DFT results

IrAlO$_4$ in Pmmm (Pmmm order with 0% unlike pairs) was studied in DFT-PBEsol, where its density of states within about 0.4 eV of the Fermi level equals 0.434 states/eV per atom, its spin polarisation near the Fermi level equals 1.64 %, its largest spin moment on one atom equals 0.136 μB and its energy relative to the I41md order equals 119.3 meV/atom.

Ta$_2$Ni$_{12}$Si$_7$ in P$\bar{3}$ was studied in hybrid DFT (HSE06), where its density of states within about 0.4 eV of the Fermi level equals 0.423 states/eV per atom.

BaMnNiAs$_2$ in I$\bar{4}$m2 (spins up-up-down) was studied in DFT (r2SCAN), where its density of states within about 0.4 eV of the Fermi level equals 0.509 states/eV per atom, its spin polarisation near the Fermi level equals 21.93 % and its largest spin moment on one atom equals 3.585 μB.

Ni3Ag6Sn2Bi in P3m1 (on the lattice of Ni3Cu6Sn2Bi) was studied in HSE03, where its density of states within about 0.4 eV of the Fermi level equals 0.271 states/eV per atom.

Ta$_2$Ag$_9$Ni in P4/mmm (on the lattice of Ta2Pt9Ni) was studied in HISS, where its density of states within about 0.4 eV of the Fermi level equals 0.360 states/eV per atom and its spin polarisation near the Fermi level equals -15.57 %.

V$_2$Sn$_3$Se$_{10}$ in P$\bar{3}$m1 (at 8 GPa) was studied in DFT (r2SCAN), where its density of states within about 0.4 eV of the Fermi level equals 0.348 states/eV per atom, its spin polarisation near the Fermi level equals 72.72 % and its largest spin moment on one atom equals 1.529 μB.

TaWV$_2$S$_8$ in Pmm2 (no spin) was studied in rev-vdW-DF2, where its density of states within about 0.4 eV of the Fermi level equals 0.606 states/eV per atom and its energy relative to the ferromagnetic start equals 9.19 meV per V atom.

TiSeS in P$\bar{4}$m2 was studied in MS-B86bl, where its density of states within about 0.4 eV of the Fermi level equals 0.201 states/eV per atom.

Ga4N2PAs in P3m1 (P3m1 order with 20% unlike pairs) was studied in optB88-vdW, where its density of states within about 0.4 eV of the Fermi level equals 0.069 states/eV per atom.

Within DFT-PBEsol, WTiSn$_2$Se$_8$ in C2/m (remark: doubtful: the average over energy may be far from the value at the Fermi level itself, and can even change the other way) is found to have a density of states within about 0.4 eV of the Fermi level of 0.467 states/eV per atom.

Ti$_3$VC$_2$P$_2$ in P$\bar{3}$m1 (+2.4% uniaxial strain along [0001]) was studied in DFT (r2SCAN), where its density of states within about 0.4 eV of the Fermi level equals 0.440 states/eV per atom, its energy relative to the unstrained cell equals 6.478 meV/atom and its uniaxial stress, positive in tension equals 6.989 GPa.

Within hybrid DFT (HSE06), W$_2$MoAl$_7$Co in Cm is found to have a density of states within about 0.4 eV of the Fermi level of 0.316 states/eV per atom.

Within DFT (LDA), Zr2Fe2GeSb in I-42d (spins alternating (001) planes) is found to have a density of states within about 0.4 eV of the Fermi level of 1.550 states/eV per atom and a largest spin moment on one atom of 0.991 μB.

Within DFT-PBEsol, NbFe2Au8 in C2/m is found to have a density of states within about 0.4 eV of the Fermi level of 0.608 states/eV per atom, a spin polarisation near the Fermi level of -31.65 % and a largest spin moment on one atom of 2.937 μB.

TiCo$_6$Ge$_6$ in P6/mmm was studied in DFT-PBEsol, where its density of states within about 0.4 eV of the Fermi level equals 0.769 states/eV per atom.

Within BEEF-vdW, MoWIr6Ge8 in R3 (at 12 GPa) is found to have a density of states within about 0.4 eV of the Fermi level of 0.503 states/eV per atom.

Within DFT-PBEsol, Nb$_8$CuNi$_3$Ga$_{12}$ in R$\bar{3}$m (on the lattice of Nb8CuNi3Al12) is found to have a density of states within about 0.4 eV of the Fermi level of 0.490 states/eV per atom.

AuZnAs in P$\bar{4}$3m was studied in hybrid DFT (HSE06) (remark: doubtful), where its density of states within about 0.4 eV of the Fermi level equals 0.298 states/eV per atom.

Within DFT (LDA), Sr$_2$PtAuGa$_{12}$ in I4/mmm (+3% biaxial strain in the (100) plane) is found to have a density of states within about 0.4 eV of the Fermi level of 0.305 states/eV per atom.

Ni$_5$Co$_2$SiGe$_3$ in P3m1 (+5.4% shear strain between [1-100] and [11-20]) was studied in TM, where its density of states within about 0.4 eV of the Fermi level equals 0.676 states/eV per atom.

Ga6BP6Sb in R3m was studied in DFT-PBEsol, where its density of states within about 0.4 eV of the Fermi level equals 0.104 states/eV per atom.

Within DFT (LDA), Ag2SbAsSe4 in Imma is found to have a density of states within about 0.4 eV of the Fermi level of 0.180 states/eV per atom.

Pt7Ni in Fm-3m (spins alternating (001) planes) was studied in DFT-PBEsol, where its density of states within about 0.4 eV of the Fermi level equals 1.557 states/eV per atom, its largest spin moment on one atom equals 0.612 μB and its energy relative to the ferromagnetic start equals 29.73 meV per Ni atom.

Within DFT-PBEsol, NbCo$_3$NiAg in R3m is found to have a density of states within about 0.4 eV of the Fermi level of 1.112 states/eV per atom, a spin polarisation near the Fermi level of -39.83 % and a largest spin moment on one atom of 0.869 μB.

Within DFT (r2SCAN), Ba$_2$SrAl$_2$SnO$_9$ in P$\bar{3}$m1 (+1.5% biaxial strain in the (0001) plane) (remark: doubtful: the average over energy may be far from the value at the Fermi level itself, and can even change the other way) is found to have a density of states within about 0.4 eV of the Fermi level of 0.689 states/eV per atom.

ZrFe$_6$P$_4$ in P$\bar{6}$m2 was studied in revTPSS, where its density of states within about 0.4 eV of the Fermi level equals 0.650 states/eV per atom.

Cr$_3$PtAu$_4$ in P2/m (+2.4% uniaxial strain along [100], other dimensions held) was studied in DFT (r2SCAN), where its density of states within about 0.4 eV of the Fermi level equals 0.522 states/eV per atom, its largest spin moment on one atom equals 3.861 μB, its energy relative to the unstrained cell equals 6.831 meV/atom and its uniaxial stress, positive in tension equals 5.295 GPa.

Within hybrid DFT (HSE06), CrV2CN2 in Fmmm (+1% biaxial strain in the (001) plane) is found to have a density of states within about 0.4 eV of the Fermi level of 0.209 states/eV per atom, a spin polarisation near the Fermi level of 10.13 % and a largest spin moment on one atom of 2.133 μB.

PdAgCuS4 in Imma (at 6 GPa) was studied in DFT-PBEsol (remark: doubtful: the average over energy may be far from the value at the Fermi level itself, and can even change the other way), where its density of states within about 0.4 eV of the Fermi level equals 0.482 states/eV per atom.

Within DFT (LDA), Mn2Ir3Ge in P63/mmc (remark: not the ground state) is found to have a density of states within about 0.4 eV of the Fermi level of 0.867 states/eV per atom, a spin polarisation near the Fermi level of 11.63 % and a largest spin moment on one atom of 3.751 μB.

Within hybrid DFT (HSE06), ordered ScAs$_{0.5}$Sb$_{0.5}$ in R$\bar{3}$m (P2/m order with 50% unlike pairs) is found to have a density of states within about 0.4 eV of the Fermi level of 0.123 states/eV per atom.

Sr$_2$LaFe$_3$O$_9$ in P$\bar{3}$m1 (+1% biaxial strain in the (0001) plane) was studied in mBEEF, where its density of states within about 0.4 eV of the Fermi level equals 0.218 states/eV per atom, its spin polarisation near the Fermi level equals -7.18 % and its largest spin moment on one atom equals 3.550 μB. In experiments on unstrained Sr2LaFe3O9 (P-3c1), the ordered moment is 3.28 μB (for Fe, 5 K, neutron powder diffraction).